Simulation summary

[r2SCAN+D3(BJ)] ordered Al0.5Ga1.5O3 (R3, No. 146): theoretical E_g^dir = 3.868 eV; vs experiment: Al0.5Ga1.5O3 (alloy, monoclinic beta, C2/m): band gap = 5.15 eV (film, XPS energy loss onset)
[GW (G0W0 from PBE)] ZrTiO4 (I-4m2), +4.5% biaxial strain in the (001) plane: theoretical E_g^dir = 3.768 eV; vs experiment: unstrained ZrTiO4 (alloy, Pbcn): band gap = 3.65 eV (diffuse reflectance at room temperature)
[SCAN] ordered InCl0.5I0.5 (Amm2, No. 38): theoretical E_g^dir = 1.570 eV
[LAK] AlBAs2 (I212121, No. 24), -2% axial strain in the [001] direction: theoretical E_g^dir = 1.333 eV
[PBE] ZnSnO3 (C2/m), +2% uniaxial strain along [010]: theoretical E_g^dir = 0.718 eV; vs experiment: unstrained ZnSnO3 (R-3): band gap = 3.7 eV (powder, optical absorption)
[HSE06@PBE] ordered Mg0.5Zn0.5O (Pm, No. 6): theoretical E_g^dir = 3.574 eV; vs experiment: Mg0.5Zn0.5O (alloy, P63mc): band gap = 4.5 eV (film)
[HSE06] ordered Sc0.5In0.5N (P3m1, No. 156): theoretical E_g^dir = 2.632 eV
[HSE06@PBE] RbAu3Se2 (P-3m1, No. 164), +1.5% axial strain in the [0001] direction: theoretical E_g^dir = 2.587 eV
[HSE06@PBE] KHAs2O6 (P21/c), +3.6% biaxial strain in the (100) plane, other dimensions held: theoretical E_g^dir = 4.399 eV
[PBEsol] ZB indium phosphide, +2% equibiaxial strain in (001): theoretical E_g^dir = 0.370 eV; vs experiment: unstrained InP (F-43m): band gap = 1.35 eV (300 K)
[RPBE] NaLaSn2O6 (Fm-3m, No. 225): theoretical E_g^dir = 1.501 eV
[PBE0@PBE] Hf3Sn3N8 (R3, No. 146): theoretical E_g^dir = 2.985 eV
[HSE06@PBE] Ga7AlN8 (P3m1), -1% biaxial strain in the (0001) plane: theoretical E_g^dir = 3.445 eV
[HSE06] CaSrHf2O6 (P4/mmm), at 12 GPa: theoretical E_g^dir = 5.730 eV
[GW (G0W0 from PBE)] Zn2GeSe3 (P3m1, No. 156): theoretical E_g^dir = 1.805 eV
[r2SCAN+rVV10] KCdI3 (Pm-3m, No. 221), under 2 GPa pressure: theoretical E_g^dir = 0.814 eV
[PBEsol0] ordered ZnSe0.8Te0.2 (I-4m2, No. 119): theoretical E_g^dir = 2.563 eV
[r2SCAN0] GaTiTaO6 (P42nm), at 5 GPa: theoretical E_g^dir = 4.570 eV
[PBEsol] LaAs2AlO6 (R3, No. 146), under 7.5 GPa pressure: theoretical E_g^dir = 3.291 eV
[WC] ordered In0.5Al0.5N (P3m1, No. 156), -3% axial strain in the [0001] direction: theoretical E_g^dir = 1.073 eV; vs experiment: In0.5Al0.5N (alloy, wurtzite, P63mc): optical gap = 2.56 eV (film, sputtered on sapphire, degenerate n-type 10^20-10^21 cm-3, Burstein-Moss shifted)
[HSE06@PBE] K2MgZrO4 (F-43m): theoretical E_g^dir = 3.423 eV
[HSE06@PBE] matlockite-type lanthanum oxychloride, -1.5% equibiaxial strain in (001): theoretical E_g^dir = 6.242 eV
[PBE0@PBE] CsPbSnI5 (Fmmm): theoretical E_g^dir = 3.329 eV
[r2SCAN+D4] arsenic pentafluoride (I4/m, No. 87), +0.8% equibiaxial strain in (001): theoretical E_g^dir = 5.304 eV